{"formula": "Pt2Pd7", "sg": "P-31m", "xc": "EAM (force field)", "C44 [GPa]": 50.99, "VRH Poisson's ratio": 0.373, "longitudinal wave velocity of the polycrystalline aggregate [km s⁻¹]": 4.534, "transverse sound velocity vt of the polycrystalline aggregate [km s⁻¹]": 2.040, "θD from elastic constants [K]": 280.0}
{"formula": "InCrO3", "sg": "R-3", "xc": "SevenNet-0 (machine-learned potential)", "C44 [GPa]": 64.20, "VRH Poisson's ratio": 0.350, "longitudinal wave velocity of the polycrystalline aggregate [km s⁻¹]": 6.540, "transverse sound velocity vt of the polycrystalline aggregate [km s⁻¹]": 3.145, "θD from elastic constants [K]": 463.6}
{"formula": "Nb2Pt", "sg": "I4/mcm", "xc": "MACE-MPA-0 (machine-learned potential)", "C44 [GPa]": 74.37, "VRH Poisson's ratio": 0.368, "longitudinal wave velocity of the polycrystalline aggregate [km s⁻¹]": 5.031, "transverse sound velocity vt of the polycrystalline aggregate [km s⁻¹]": 2.296, "θD from elastic constants [K]": 294.7}
{"formula": "B5P2AsSb2", "sg": "R3m", "xc": "MACE-MPA-0 (machine-learned potential)", "C44 [GPa]": 51.11, "VRH Poisson's ratio": 0.317, "Vickers hardness HV from an empirical formula [GPa]": 8.781, "longitudinal wave velocity of the polycrystalline aggregate [km s⁻¹]": 6.682, "transverse sound velocity vt of the polycrystalline aggregate [km s⁻¹]": 3.457, "θD from elastic constants [K]": 469.0}
{"formula": "CsSrCaO6I", "sg": "R3", "xc": "DFT (PBEsol)", "C44 [GPa]": 26.65, "maximum zone-centre vibrational frequency of the computational cell [cm-1]": 674.4, "mixing enthalpy with respect to R3 CsSr2O6I and R3 CsCa2O6I [meV atom⁻¹]": -9.900, "VRH Poisson's ratio": 0.330, "longitudinal wave velocity of the polycrystalline aggregate [km s⁻¹]": 4.732, "transverse sound velocity vt of the polycrystalline aggregate [km s⁻¹]": 2.383}
{"formula": "MgNi2Si2", "sg": "I4/mmm", "xc": "MACE-MPA-0 (machine-learned potential)", "C44 [GPa]": 18.06, "VRH Poisson's ratio": 0.393, "longitudinal wave velocity of the polycrystalline aggregate [km s⁻¹]": 5.548, "transverse sound velocity vt of the polycrystalline aggregate [km s⁻¹]": 2.333, "θD from elastic constants [K]": 323.8}
{"formula": "Fe2CoPt3", "sg": "P4/mmm", "xc": "MACE-MPA-0 (machine-learned potential)", "C44 [GPa]": 115.7, "VRH Poisson's ratio": 0.308}
{"formula": "Ag5Cu4", "sg": "R3", "xc": "PET-MAD-S 1.6 (machine-learned potential)", "C44 [GPa]": 37.54, "VRH Poisson's ratio": 0.334}
{"formula": "tribarium tungstate", "sg": "R-3", "xc": "r2SCAN meta-GGA", "C44 [GPa]": 17.41, "VRH Poisson's ratio": 0.382, "longitudinal wave velocity of the polycrystalline aggregate [km s⁻¹]": 4.367, "transverse sound velocity vt of the polycrystalline aggregate [km s⁻¹]": 1.911, "θD from elastic constants [K]": 242.9}
{"formula": "Fe2MoMn", "sg": "Immm", "xc": "PET-OMat-S (machine-learned potential)", "C44 [GPa]": 119.3, "VRH Poisson's ratio": 0.311, "longitudinal wave velocity of the polycrystalline aggregate [km s⁻¹]": 5.583, "transverse sound velocity vt of the polycrystalline aggregate [km s⁻¹]": 2.924, "θD from elastic constants [K]": 420.7}
{"formula": "Zn4SSePo2", "sg": "I-42m", "xc": "PET-MAD-S 1.6 (machine-learned potential)", "C44 [GPa]": 31.64, "maximum zone-centre vibrational frequency of the computational cell [cm-1]": 260.9, "VRH Poisson's ratio": 0.303, "longitudinal wave velocity of the polycrystalline aggregate [km s⁻¹]": 3.644, "transverse sound velocity vt of the polycrystalline aggregate [km s⁻¹]": 1.937, "θD from elastic constants [K]": 217.4}
{"formula": "MgPt4Pd4", "sg": "I4/mmm", "xc": "MACE-MPA-0 (machine-learned potential)", "C44 [GPa]": 96.83, "VRH Poisson's ratio": 0.343, "longitudinal wave velocity of the polycrystalline aggregate [km s⁻¹]": 4.205, "transverse sound velocity vt of the polycrystalline aggregate [km s⁻¹]": 2.054, "θD from elastic constants [K]": 275.6}
{"formula": "CaRu2O6", "sg": "P-31m", "xc": "MACE-MPA-0 (machine-learned potential)", "C44 [GPa]": 23.11, "VRH Poisson's ratio": 0.308, "longitudinal wave velocity of the polycrystalline aggregate [km s⁻¹]": 4.785, "transverse sound velocity vt of the polycrystalline aggregate [km s⁻¹]": 2.521, "θD from elastic constants [K]": 354.4}
{"formula": "Hf3Ru2Ni", "sg": "P4/mmm", "xc": "SevenNet-0 (machine-learned potential)", "C44 [GPa]": 24.68, "VRH Poisson's ratio": 0.449, "longitudinal wave velocity of the polycrystalline aggregate [km s⁻¹]": 3.862, "transverse sound velocity vt of the polycrystalline aggregate [km s⁻¹]": 1.178, "θD from elastic constants [K]": 156.0}
{"formula": "HfV8W3", "sg": "P3m1", "xc": "PET-OMat-S (machine-learned potential)", "C44 [GPa]": 64.46, "VRH Poisson's ratio": 0.345, "longitudinal wave velocity of the polycrystalline aggregate [km s⁻¹]": 5.224, "transverse sound velocity vt of the polycrystalline aggregate [km s⁻¹]": 2.542, "θD from elastic constants [K]": 346.6}
{"formula": "HgZnTe2", "sg": "I-42d", "xc": "r2SCAN meta-GGA", "C44 [GPa]": 26.38, "VRH Poisson's ratio": 0.313, "longitudinal wave velocity of the polycrystalline aggregate [km s⁻¹]": 3.207, "transverse sound velocity vt of the polycrystalline aggregate [km s⁻¹]": 1.674, "θD from elastic constants [K]": 176.3}
{"formula": "Pt7Ga2Sn", "sg": "I4/mmm", "xc": "PET-MAD-S 1.6 (machine-learned potential)", "C44 [GPa]": 62.28, "VRH Poisson's ratio": 0.357, "longitudinal wave velocity of the polycrystalline aggregate [km s⁻¹]": 3.942, "transverse sound velocity vt of the polycrystalline aggregate [km s⁻¹]": 1.856, "θD from elastic constants [K]": 244.9}
{"formula": "KLiMnCl6", "sg": "P312", "xc": "PET-OMat-S (machine-learned potential)", "C44 [GPa]": 6.55, "VRH Poisson's ratio": 0.297, "longitudinal wave velocity of the polycrystalline aggregate [km s⁻¹]": 3.248, "transverse sound velocity vt of the polycrystalline aggregate [km s⁻¹]": 1.747, "θD from elastic constants [K]": 193.0}
{"formula": "MgAgCu2", "sg": "I-4m2", "xc": "MACE-MPA-0 (machine-learned potential)", "C44 [GPa]": 50.19, "VRH Poisson's ratio": 0.383}
{"formula": "copper zinc germanium selenide", "sg": "I-4", "xc": "PET-MAD-S 1.6 (machine-learned potential)", "C44 [GPa]": 37.94, "maximum zone-centre vibrational frequency of the computational cell [cm-1]": 239.5, "VRH Poisson's ratio": 0.309, "longitudinal wave velocity of the polycrystalline aggregate [km s⁻¹]": 4.220, "transverse sound velocity vt of the polycrystalline aggregate [km s⁻¹]": 2.218, "θD from elastic constants [K]": 264.1, "lab value": "Cu2ZnGeSe4 (I-42m): Debye temperature 260 K (polycrystal, from elastic constants, from ultrasonic pulse-echo speeds of sound)"}
{"formula": "PtNi3Al6", "sg": "P3m1", "xc": "MACE-MPA-0 (machine-learned potential)", "C44 [GPa]": 83.11, "VRH Poisson's ratio": 0.265, "longitudinal wave velocity of the polycrystalline aggregate [km s⁻¹]": 6.428, "transverse sound velocity vt of the polycrystalline aggregate [km s⁻¹]": 3.635, "θD from elastic constants [K]": 493.7}
{"formula": "YIrBi", "sg": "P-62m", "xc": "PET-OMat-S (machine-learned potential)", "C44 [GPa]": 47.42, "VRH Poisson's ratio": 0.316, "longitudinal wave velocity of the polycrystalline aggregate [km s⁻¹]": 3.737, "transverse sound velocity vt of the polycrystalline aggregate [km s⁻¹]": 1.940, "θD from elastic constants [K]": 228.2}
{"formula": "Co8Au", "sg": "I4/mmm", "xc": "MACE-MPA-0 (machine-learned potential)", "C44 [GPa]": 119.8, "VRH Poisson's ratio": 0.283, "longitudinal wave velocity of the polycrystalline aggregate [km s⁻¹]": 5.329, "transverse sound velocity vt of the polycrystalline aggregate [km s⁻¹]": 2.929, "θD from elastic constants [K]": 427.3}
{"formula": "Hg3ZnSe4", "sg": "I-42m", "xc": "PET-MAD-S 1.6 (machine-learned potential)", "C44 [GPa]": 24.38, "VRH Poisson's ratio": 0.349, "longitudinal wave velocity of the polycrystalline aggregate [km s⁻¹]": 3.140, "transverse sound velocity vt of the polycrystalline aggregate [km s⁻¹]": 1.510, "θD from elastic constants [K]": 166.9}
{"formula": "RhCo4Al5", "sg": "P4/mmm", "xc": "PET-OMat-S (machine-learned potential)", "C44 [GPa]": 130.1, "VRH Poisson's ratio": 0.265, "longitudinal wave velocity of the polycrystalline aggregate [km s⁻¹]": 6.867, "transverse sound velocity vt of the polycrystalline aggregate [km s⁻¹]": 3.883, "θD from elastic constants [K]": 561.5}
{"formula": "YGaN2", "sg": "P3m1", "xc": "PET-OMAD-S (machine-learned potential)", "C44 [GPa]": 31.95, "VRH Poisson's ratio": 0.375, "longitudinal wave velocity of the polycrystalline aggregate [km s⁻¹]": 5.807, "transverse sound velocity vt of the polycrystalline aggregate [km s⁻¹]": 2.598, "θD from elastic constants [K]": 356.7}
{"formula": "SrAuCuGe2", "sg": "I-4m2", "xc": "PET-OMat-S (machine-learned potential)", "C44 [GPa]": 17.06, "VRH Poisson's ratio": 0.343, "longitudinal wave velocity of the polycrystalline aggregate [km s⁻¹]": 3.467, "transverse sound velocity vt of the polycrystalline aggregate [km s⁻¹]": 1.697, "θD from elastic constants [K]": 207.1}
{"formula": "MgZn4Se5", "sg": "I-4", "xc": "PET-OMat-S (machine-learned potential)", "C44 [GPa]": 33.72, "VRH Poisson's ratio": 0.300, "longitudinal wave velocity of the polycrystalline aggregate [km s⁻¹]": 4.311, "transverse sound velocity vt of the polycrystalline aggregate [km s⁻¹]": 2.305, "θD from elastic constants [K]": 264.8}
{"formula": "InAu3Sn3", "sg": "R-3", "xc": "SevenNet-0 (machine-learned potential)", "C44 [GPa]": 1.09, "VRH Poisson's ratio": 0.470}
{"formula": "Mg6LaCu2", "sg": "P4/mmm", "xc": "SevenNet-l3i5 (machine-learned potential)", "C44 [GPa]": 15.78, "VRH Poisson's ratio": 0.360}
{"formula": "Rh4Al", "sg": "I4/m", "xc": "PET-MAD-S 1.6 (machine-learned potential)", "C44 [GPa]": 138.6, "VRH Poisson's ratio": 0.313}
{"formula": "TaSnSe2", "sg": "P-6m2", "xc": "MACE-MPA-0 (machine-learned potential)", "C44 [GPa]": 8.10, "VRH Poisson's ratio": 0.335}